Computed values

When CdCl2-type cobalt chloride (+1.6% strain along [11-20], no Poisson relaxation) is calculated with r2SCAN+rVV10, the maximum local spin moment is 2.619 μ_B. When unstrained CoCl2 (R-3m) is measured, the ordered moment is 3.15 μB (for Co, 4.2 K). We ran DFT (PBEsol) on tetragonal BST50 in No. 99 (uniaxial strain ε = +0.8% along [110]) (remark: doubtful) and found that its maximum distance from Sr to its first-shell neighbors is 2.805 Å. We ran GLLB-SC on ZnSiO3 in C2/m (-2.25% uniaxial strain along [010], other dimensions held) and found that its average electron effective mass is 0.39 m0. When SnZnO2 in P4mm is calculated with PBE+D3(BJ), the volume per atom is 17 Å3/atom. When monoclinic Cr2Ga2GeO8 in No. 12 is calculated with r2SCAN meta-GGA, the total magnetic moment per atom is 0.5 μB/atom. When Na2InCrO4 in C2/m (+1.5% biaxial strain in the (001) plane) is calculated with DFT (PBE), the maximum local spin moment is 2.853 μ_B, the strain-induced change in total energy is 3.100 meV per atom and the mean in-plane stress σ∥ (positive = tensile) is 3.022 GPa. When tetragonal ordered CdSe0.4Te0.6 in No. 119 (under 2 GPa pressure) is calculated with HSE06 hybrid DFT, the theoretical min. direct gap is 1.385 eV. We ran PET-MAD-S 1.6 (machine-learned potential) on PbSi5C6 in P3m1 (-1.6% biaxial strain in the (10-10) plane) and found that its volume per atom is 11 Å3/atom. We ran PET-MAD-S 1.6 (machine-learned potential) on tetragonal InGaPAs in No. 115 and found that its volume per atom is 24 Å3/atom. We ran DFT-LDA on CsCl-type thallium iodide and found that its volume per atom is 33 Å3/atom. Measurements on TlI (Pm-3m) find a volume of 36.99 Å³/atom (diffraction). We ran PET-OMAD-S (machine-learned potential) on orthorhombic PbHgSTe in No. 25 and found that its lowest zone-center optical phonon frequency (negative if imaginary) is 34.32 1/cm. When a sheet of SnS (on the lattice of SnSe) is calculated with DFT (PBEsol), the hole conductivity effective mass (directional harmonic mean) is 0.232 m0. We ran SevenNet-0 (machine-learned potential) on hexagonal TiNiSi in No. 189 (remark: without LO-TO splitting) and found that its highest phonon wavenumber at q = 0 (without LO–TO splitting) is 392 1/cm. When Co3NiSiPb in P3m1 (-1% uniaxial strain along [0001]) is calculated with MACE-MPA-0 (machine-learned potential), the volume per atom is 13 Å3/atom. When InSc3N4 in C2/m is calculated with DFT (PBEsol), the ρ_calc is 5.497 g cm⁻³, the avg. NN distance rNN is 2.221 Å, the unit cell dimension a is 10.56 Å, the lattice parameter b is 3.206 Å, the length of lattice vector c is 5.532 Å and the conventional-cell β is 99.73 deg. When rhombohedral trinickel diselenide in No. 155 (with the lattice vectors of Ni3S2) is calculated with revTPSS, the mean density of states in a window of roughly ±0.2 eV centred on EF is 0.366 states/eV per atom. We ran MACE-MPA-0 (machine-learned potential) on rhombohedral CdInAlO4 in No. 160 (uniaxial strain ε = -1% along [0001]) (remark: without LO-TO splitting) and found that its highest phonon wavenumber at q = 0 (without LO–TO splitting) is 651 1/cm. We ran EAM (force field) on C15 ZrMo2 (uniaxial strain ε = -1.6% along [110]) and found that its volume per atom is 18 Å3/atom. Measurements on unstrained ZrMo2 (Fd-3m) find a volume of 18.36 Å³/atom (diffraction). We ran PET-OMat-S (machine-learned potential) on rhombohedral Co3Pb2 in No. 166 (remark: without LO-TO splitting) and found that its highest phonon wavenumber at q = 0 (without LO–TO splitting) is 206 1/cm. We ran DFT (PBE) on orthorhombic Zr3Ge3N8 in No. 44 (uniaxial strain ε = +1% along [001]) (remark: doubtful) and found that its hole conductivity effective mass (directional harmonic mean) is 2.471 m0. We ran PET-OMat-S (machine-learned potential) on cubic indium monotelluride in No. 225 (uniaxial strain ε = -2% along [001]) (remark: without LO-TO splitting) and found that its highest phonon wavenumber at q = 0 (without LO–TO splitting) is 93 1/cm. When tetragonal NiAgSi4 in No. 123 is calculated with SevenNet-0 (machine-learned potential), the elastic stiffness coefficient c11 is 90.35 GPa, the elastic stiffness coefficient c12 is 49.00 GPa, the elastic stiffness coefficient c13 is 51.92 GPa, the elastic stiffness coefficient c33 is 83.00 GPa and the elastic stiffness coefficient c44 is -41.77 GPa. When rhombohedral Y2GaInN4 in No. 160 (with the lattice vectors of Y2ScInN4) is calculated with DFT (PBE), the hole conductivity effective mass (directional harmonic mean) is 0.627 m0. When tetragonal ordered HgS0.75Te0.25 in No. 115 (P-4m2 configuration) is calculated with DFT-LDA, the volume per atom is 27 Å3/atom. We ran PBE+D3(BJ) on hexagonal tungsten disulfide in No. 194 (+2.4% isotropic strain within the (0001) plane) and found that its lowest zone-center optical phonon frequency (negative if imaginary) is 28.35 1/cm, its orientationally averaged electronic relative permittivity εr,∞ is 11.94 and its n_avg (long-wavelength limit, mean over directions) is 3.455. In the lab, unstrained WS2 (3R, R3m) shows an electronic permittivity of 19 (in the basal plane, 298 K, derived from reflectance at 0.83 um). In the lab, unstrained WS2 (layered, uniaxial, P63/mmc) shows a refractive index of 2.44 (at 1550 nm, along c, spectroscopic ellipsometry). When tetragonal Sr2HfSnO6 in No. 87 is calculated with revTPSS (remark: doubtful: it includes the strain energy of another functional's geometry), the formation energy per atom is -2.9 eV/atom. When tetragonal copper(II) selenide in No. 131 is calculated with AM05+U, the theoretical VBM–CBM gap is 0.0 eV. When zinc-blende InSb in F-43m (+1% uniaxial strain along [001]) is calculated with PET-OMat-S (machine-learned potential) (remark: without LO-TO splitting), the highest phonon wavenumber at q = 0 (without LO–TO splitting) is 160 1/cm. As measured, unstrained InSb (zinc blende, F-43m) has a highest zone-centre phonon of 180 cm⁻¹ (Raman spectroscopy). When orthorhombic CrNbSe4 in No. 65 (with the lattice vectors of CrNbS4) is calculated with DFT (PBEsol), the total magnetic moment per atom is 0.3 μB/atom. When orthorhombic RbNbS3 in No. 38 is calculated with DFT (PBEsol), the ρ_calc is 3.872 g cm⁻³, the avg. NN distance rNN is 2.501 Å, the unit cell dimension a is 4.686 Å, the lattice parameter b is 6.956 Å, the length of lattice vector c is 7.223 Å and the average S-site bond length (first coordination sphere) is 2.334 Å. When orthorhombic TiTaNbN3 in No. 44 (under +2.4% shear between [010] and [100]) is calculated with DFT (PBE), the mean density of states in a window of roughly ±0.2 eV centred on EF is 0.423 states/eV per atom. When Co2Au2In3Al3 in Pm (+2.4% biaxial strain in the (001) plane) is calculated with DFT (PBE), the volume per atom is 18 Å3/atom.